Computed values

According to PW91, ordered Mg₀.₅Zn₀.₅O in Cm, monoclinic has an orientationally averaged effective hole mass (harmonic average) of 0.870 m₀.
According to DFT (PBE), Hf5TaC4 in P3m1 (on the lattice of Ti5TaC4) has a theoretical band-gap energy of 0.00 eV.
At the DFT (PBE) level, AlInGaN₃ in I4mm, tetragonal (on the lattice of ScInGaN3) (remark: doubtful) shows a conduction-band effective mass of 0.29 m₀.
At the r²SCAN+D3(BJ) level, ordered Mg₀.₅Cd₀.₅Te in R3m, rhombohedral shows a cell volume per atom of 33.9 Å³ per atom.
According to DFT (PBE), CrIr3B4 in P63/m has a cell volume per atom of 10.5 Å³ per atom.
According to PBE+D3(BJ), ordered MoSe₀.₅Te₁.₅ in P3m1, trigonal (-1.5% biaxial strain in the (0001) plane) has an a-axis lattice constant of 3.388 Å, a unit-cell parameter c of 13.54 Å, a calculated density of 8.066 g/cm³, a mean nearest-neighbour distance of 2.648 Å, a shortest Te–X distance (X in the first shell) of 2.698 Å and a longest center-to-vertex distance in the Te coordination polyhedron of 2.710 Å.
At the WC level, ordered Sn₀.₅Ge₀.₂₅Si₀.₂₅ in Pmm2, orthorhombic (+0.5% biaxial strain in the (001) plane) shows a mean density of states in a window of roughly ±0.2 eV centred on EF of 0.058 states/eV per atom.
According to GW (G0W0@LDA), rock-salt LiI (at 3 GPa) has a theoretical minimum direct band gap of 6.391 eV. Experiment gives LiI (Fm-3m) at ambient pressure a band gap of 5.9 eV.
According to DFT (PBEsol), VRuSi in F-43m, cubic has a ΘD (elastic) of 330.1 K.
At the PET-OMat-S+D3(BJ) (machine-learned potential) level, AlTaO4 in C2/m (-1.5% uniaxial strain along [010]) shows a cell volume per atom of 11.8 Å³ per atom. Experimentally, unstrained AlTaO4 (C2/m) has a volume of 11.73 Å³/atom (diffraction).
At the DFT (r2SCAN) level, ordered Mg₀.₂Cd₀.₈Ag in P4/mmm, tetragonal shows an a-axis lattice constant of 3.393 Å, a unit-cell parameter c of 16.15 Å, a calculated density of 9.050 g/cm³, a mean nearest-neighbour distance of 2.885 Å, a shortest Cd–X distance (X in the first shell) of 2.896 Å and a longest center-to-vertex distance in the Cd coordination polyhedron of 3.393 Å.
At the DFT (PBE) level, YInN₂ in C2/m, monoclinic shows an average distance from the Y site to its 6 nearest neighbors of 2.413 Å.
According to DFT (PBEsol), ordered W₀.₅Mo₀.₅ in P2/m, monoclinic has an a-axis lattice constant of 2.723 Å, a unit-cell edge length b of 4.445 Å, a unit-cell parameter c of 7.703 Å, a calculated density of 14.95 g/cm³, a mean nearest-neighbour distance of 2.718 Å and an interaxial angle β in the conventional cell of 90.08 °.
According to MACE-MPA-0 (machine-learned potential), LiTaTeO₆ in Imma, orthorhombic has a B0 of 105 GPa.
According to DFT (PBEsol), CaCN₂ in R-3m, rhombohedral (+1% biaxial strain in the (0001) plane, other dimensions held) (remark: without LO-TO splitting) has a maximum zone-center phonon frequency (no LO-TO splitting) of 2062 cm-1. Experiment gives unstrained CaCN2 (R-3m) a highest zone-centre phonon of 2031 cm⁻¹ (powder, IR absorption).
According to DFT-LDA, LiNiP in Pnma, orthorhombic has a mean density of states in a window of roughly ±0.4 eV centred on EF of 0.401 states/eV per atom.